{"formula": "InN", "sg": "F-43m", "xc": "PBEsol", "mean atomic volume [Å3/atom]": 15.5, "expt.": "InN (P63mc): volume = 15.39 Å³/atom (diffraction)"}
{"formula": "Zn2CdS3", "sg": "P3m1", "case": "uniaxially strained by -3.6% along [1-100]", "xc": "Stillinger-Weber (force field)", "mean atomic volume [Å3/atom]": 21.0}
{"formula": "ScB3N4", "sg": "R3m", "case": "at 3 gigapascals", "xc": "PET-OMat-S (machine-learned potential)", "mean atomic volume [Å3/atom]": 7.6}
{"formula": "rock salt gallium phosphide", "xc": "PBEsol", "mean atomic volume [Å3/atom]": 16.8, "expt.": "GaP (F-43m): volume = 20.24 Å³/atom (diffraction)"}
{"formula": "hexagonal Li3Sb", "sg": "P63/mmc", "xc": "LDA", "mean atomic volume [Å3/atom]": 18.4, "expt.": "volume = 19.88 Å³/atom (diffraction)"}
{"formula": "SnZrSe4", "sg": "P-3m1", "xc": "r²SCAN+rVV10", "mean atomic volume [Å3/atom]": 26.0}
{"formula": "SnSiGe2", "sg": "P-4m2", "case": "+3.6% uniaxial strain along [001]", "xc": "WC", "mean atomic volume [Å3/atom]": 25.2}
{"formula": "Zr2LaNaO6", "sg": "P4/mmm", "xc": "LDA", "mean atomic volume [Å3/atom]": 13.5}
{"formula": "L12 Pt3Mn", "sg": "Pm-3m", "xc": "r²SCAN", "mean atomic volume [Å3/atom]": 15.0, "expt.": "volume = 14.83 Å³/atom (diffraction)"}
{"formula": "ordered Al0.5In0.5GaO3", "sg": "P-3m1", "xc": "PBE", "mean atomic volume [Å3/atom]": 11.0}
{"formula": "PdCo3RuSi10", "sg": "Cm", "case": "at 12 gigapascals", "xc": "PET-OMAD-S (machine-learned potential)", "mean atomic volume [Å3/atom]": 12.6}
{"formula": "MgSiAs2", "sg": "Pna21", "xc": "PBEsol", "mean atomic volume [Å3/atom]": 23.5}